compound & symmetry & case & functional & remark & volume per atom [Å3/atom] & measured \\
\hline
TiSnS4 & Imma & +0.5% [001] uniaxial strain & PET-MAD-S 1.6 (machine-learned potential) & - & 21.9 & - \\
calcite-type TiBO3 & R-3c & - & AM05 & - & 9.2 & volume = 9.42 Å³/atom (diffraction) \\
ZrTe2 & Cmce & - & r²SCAN+rVV10 & - & 32.0 & - \\
ordered Sr0.5Ba0.5HfO3 & P4/mmm & - & PBE & - & 14.5 & - \\
MoN & P6_3mc & - & PET-OMAD-S (machine-learned potential) & - & 11.5 & - \\
ordered Hg0.8Zn0.2S & I-4m2 & - & PBE+D3 & - & 24.8 & - \\
TaVN2 & P-6 & at 4.5 GPa & PBE & - & 10.4 & - \\
ScVSi2 & Pmc2_1 & +1.5% [001] uniaxial strain & PBE & - & 15.5 & - \\
ordered CoGe0.25Si0.75 & R3 & at 12 GPa & SCAN & - & 10.3 & - \\
ordered SrClBr0.5I0.5 & R3m & - & PBEsol & - & 33.4 & - \\
ZrO2 & P4_2/nmc & (110)-plane biaxial strain: +1.5% & PBEsol & - & 11.4 & unstrained ZrO2 (P42/nmc): volume = 11.13 Å³/atom (diffraction) \\
WGeSi & C2/m & (010)-plane biaxial strain: +1.2% & r²SCAN & - & 14.5 & - \\
InLiS & P4/mmm & - & PBE & - & 22.3 & - \\
cubic LaTiO3 & - & (001)-plane biaxial strain: +2.4% & optB88-vdW & - & 12.7 & unstrained LaTiO3 (Pm-3m): volume = 12.05 Å³/atom (diffraction) \\
CoNiGeSi & Pm & +2% biaxial strain in the (001) plane & PET-OMat-S (machine-learned potential) & - & 12.9 & - \\
PtTa4C4Sn & P3m1 & - & PET-MAD-S 1.6 (machine-learned potential) & - & 15.8 & - \\
HfTiIr2Si4 & Pm & at 4.5 GPa & MACE-MPA-0 (machine-learned potential) & doubtful: it relaxed to a cell whose proportions differ from the given one's by over 8% & 14.3 & - \\
SnSTe & P3m1 & +3% [0001] uniaxial strain & r²SCAN+D3(BJ) & - & 27.9 & - \\
LaLuY2O6 & P3m1 & - & MACE-MPA-0 (machine-learned potential) & - & 14.2 & - \\
baddeleyite-type HfO2 & - & (010)-plane biaxial strain: +0.5% & PBEsol & - & 11.5 & unstrained HfO2 (P21/c): volume = 11.53 Å³/atom (diffraction) \\
MnCr2Se4 & C2/m & - & PBEsol & - & 18.6 & - \\
Ta2MoCd & Fm-3m & - & PBEsol & - & 17.3 & - \\
AuPbAlAs2 & Pmmm & - & PET-OMat-S (machine-learned potential) & - & 28.2 & - \\
LiTiO2 & P4/mmm & - & vdW-DF & - & 9.1 & - \\